First-principles data

Task: estimate the HSE06 with spin-orbit coupling result for BeSnSb$_2$ [I$\bar{4}$2d, #122].
Answer: difference between the direct and fundamental band gaps (HSE06+SOC) 0.22 eV and E$_g$(HSE06) − E$_g$(HSE06+SOC) 0.23 eV

Task: estimate the RPBE result for the (010) facet of orthorhombic TbFe6Sn6 [#63].
Answer: RPBE E$_{ad}$(COOH) -1.63 eV, RPBE E$_{ad}$(HCOO) -2.53 eV and RPBE adsorption energy difference (COOH minus HCOO) 0.895 eV

Q: What does G0W0 with spin-orbit coupling give for ordered In$_{0.75}$Al$_{0.25}$P [P$\bar{4}$3m, #215]?
A: The computed band gap is 2.1 eV.
Experimentally, In0.75Al0.25P (alloy, P63mc) has a band gap of 2.05 eV (nanostructure, 300 K, cathodoluminescence).

Task: estimate the r²SCAN result for Cs$_4$ZnO$_3$ [P2$_1$/c, #14].
Answer: net magnetic moment μ 0.0 Bohr magnetons per atom

Q: What does r²SCAN give for the (201) surface plane of V$_7$Ge [Pm$\bar{3}$, #200]?
A: The work function is 4.4 eV.

Q: What does r²SCAN give for the (10-11) surface of ScZrN2 [P63/mmc]?
A: The γ$_{surf}$ is 2.1 J/m².

Task: estimate the LDA result for the (170) surface plane of LaPdIn$_2$ [Cmcm, #63].
Answer: γ$_{surf}$ 1.1 J/m²

Task: estimate the r2SCAN+rVV10 result for HfTe$_3$ [Cmcm, #63].
Answer: atomic volume 28 Å³ per atom